{"formula": "MgNi₃C", "sg": "Pm-3m, No. 221", "measured": "bulk modulus 156.9 GPa (powder, synchrotron XRD in a diamond anvil cell to 32 GPa)", "xc": "r2SCAN, Reuss's bound at 300 K", "Reuss bulk modulus K_R at room temperature (r2SCAN) [GPa]": 179.4}
{"formula": "barium zirconium oxide", "sg": "I4/mcm, No. 140", "xc": "HSE06", "magnetic moment [μB per atom]": 0.00}
{"formula": "Y4Cu2O7", "sg": "C2/m", "case": "temperature: 300", "xc": "Boltzmann equation in PET-OMat, on a structure that the potential relaxed and DFT didn't", "κ_C/(κ_P + κ_C) at room temperature (phonon BTE, ML potential) [%]": 8.41, "relative weight of the four-phonon channel in the scattering of phonons that carry heat, from MLIP-based Boltzmann transport at room temperature [%]": 5.9, "phonon mean free path at 50% cumulative lattice thermal conductivity at room temperature (BTE, machine-learning potential) [nm]": 63.2, "phonon thermal conductivity along a at room temperature from the BTE with MLIP force constants [W/mK]": 5.25, "κ_lat along the b axis at room temperature from the phonon Boltzmann equation with a machine-learned potential [W/mK]": 5.02, "c-axis lattice thermal conductivity at room temperature from the Boltzmann transport equation with a machine-learned potential [W/mK]": 5.67}
{"formula": "Li3BC2", "sg": "C2/m", "xc": "vdW-DF-cx", "mean atomic volume [Å3/atom]": 9.7}
{"formula": "A15 Nb₃Ga", "measured": "bulk modulus 198 GPa (powder)", "xc": "r²SCAN", "bulk elastic modulus [GPa]": 172}
{"formula": "NaSr₂Y₂AsS₄", "sg": "C2/m, No. 12", "xc": "r²SCAN", "bulk elastic modulus [GPa]": 56}
{"formula": "Fe₂Co₃NiGaSi", "sg": "R3m, No. 160", "xc": "r²SCAN", "highest magnetic moment on any atom [μ_B]": 3.11, "spontaneous magnetization [T]": 1.46, "absolute DOS spin polarization at E_F [%]": 59, "energy advantage of parallel spin alignment over the best alternative arrangement [meV per magnetic atom]": 18}
{"formula": "BeAl₂As₂Te", "sg": "P3m1, No. 156", "case": "temperature: 300", "xc": "Boltzmann equation in PET-MAD, on a structure that the potential relaxed and DFT didn't", "κ_C/(κ_P + κ_C) at room temperature (phonon BTE, ML potential) [%]": 0.26, "relative weight of the four-phonon channel in the scattering of phonons that carry heat, from MLIP-based Boltzmann transport at room temperature [%]": 11.4, "phonon mean free path at 50% cumulative lattice thermal conductivity at room temperature (BTE, machine-learning potential) [nm]": 177.6, "phonon thermal conductivity along a at room temperature from the BTE with MLIP force constants [W/mK]": 51.57, "κ_lat along the b axis at room temperature from the phonon Boltzmann equation with a machine-learned potential [W/mK]": 51.57, "c-axis lattice thermal conductivity at room temperature from the Boltzmann transport equation with a machine-learned potential [W/mK]": 39.81}
{"formula": "MgGa₂GeN₄", "sg": "Pmn2₁, No. 31", "case": "temperature: 300", "xc": "r²SCAN", "max. principal κ_L (300 K, BTE, r2SCAN) [W/mK]": 98.43, "mean κ_lat at room temperature with no phonon–isotope scattering (r2SCAN phonon BTE) [W/mK]": 100.02, "4ph scattering rate Γ_4ph normalised by the total rate for heat-carrying modes at room temperature (BTE with r2SCAN force constants) [%]": 2.6, "Λ_50 at room temperature (phonon BTE, r2SCAN) [nm]": 462.2, "lattice contribution to the thermal conductivity along a at room temperature (Boltzmann transport, r2SCAN functional) [W/mK]": 92.33, "b-axis lattice thermal conductivity at room temperature from the Boltzmann transport equation with r2SCAN [W/mK]": 88.08}
{"formula": "Ag₂CuO₄", "sg": "P2₁, No. 4", "xc": "r2SCAN+U with the gap of HSE06, with independent particles", "Im(ñ) of the film at 365 nm": 1.91, "film refractive index at 365 nm": 3.58}
{"formula": "Re2Os", "sg": "R3m", "xc": "vdW-DF-cx", "formation enthalpy [eV per atom]": -0.02}
{"formula": "Si17C18", "sg": "R3", "xc": "r²SCAN", "remark": "without LO-TO splitting", "highest optical phonon frequency at Γ [1/cm]": 952}
{"formula": "AgCu2Sc3Se6", "sg": "P2/m", "xc": "r²SCAN", "max. principal κ_L (300 K, BTE, r2SCAN) [W/mK]": 1.11}
{"formula": "Rb₇Na₃Er₄(IO₃)F₂₁", "sg": "R3, No. 146", "xc": "HSE06", "remark": "4f levels left out", "calculated E_g^dir [eV]": 6.53}
{"formula": "rocksalt magnesium selenide", "sg": "Fm-3m, No. 225", "xc": "r2SCAN with independent particles and HSE06's gap, where absorption reaches 1 per μm", "remark": "by direct transitions alone, 0.90 eV above the indirect gap", "E(α = 1 μm⁻¹) [eV]": 3.55}
{"formula": "Ag₅Pb₂O₆", "sg": "P-31m, No. 162", "xc": "r²SCAN", "magnetic moment [μB per atom]": 0.00}
{"formula": "Al2CO", "sg": "I-42d", "case": "(110) surface", "xc": "r2SCAN+rVV10", "surface formation energy [J m⁻²]": 2.24}
{"formula": "MnZnAl₃Sb₃Te₂", "sg": "R3m, No. 160", "case": "gap: HSE06, wavelength: 248, thickness: 500", "xc": "r2SCAN+rVV10", "calculated Kane energy at the minimum direct band gap [eV]": 0.05}
{"formula": "YRe2AlC", "sg": "Cmcm", "xc": "r²SCAN", "density [g/cc]": 10.32, "decomposition energy (negative if stable) [meV per atom]": 79, "crystal binding energy relative to isolated atoms [eV per atom]": 6.44, "DOS at the Fermi level [per eV per atom]": 0.45}
{"formula": "ordered PbSb₀.₂₅P₀.₇₅", "sg": "P-3, No. 147", "xc": "r2SCAN+rVV10", "formation enthalpy [eV per atom]": -0.04}
{"formula": "FePd₄", "sg": "I4/m, No. 87", "xc": "r2SCAN+DMFT at 600 K with a fixed double counting", "resistivity change with the assumed scattering rate scaled by 0.1 [%]": 32, "paramagnetic DMFT electronic thermal conductivity at 600 K [W/mK]": 21.3}
{"formula": "La2Si3O9", "sg": "P63/m", "xc": "r2SCAN0, of the electrons alone, at long wavelengths", "Δn": 0.012, "real part of the refractive index": 1.662}
{"formula": "PrSb₃S₆", "sg": "P2₁/m, No. 11", "xc": "r2SCAN+rVV10", "remark": "4f levels left out", "calculated band gap [eV]": 1.07}
{"formula": "Mg₂Ga₂(CN₂)₅", "sg": "C2/c, No. 15", "xc": "r2SCANh", "calculated band gap [eV]": 4.15}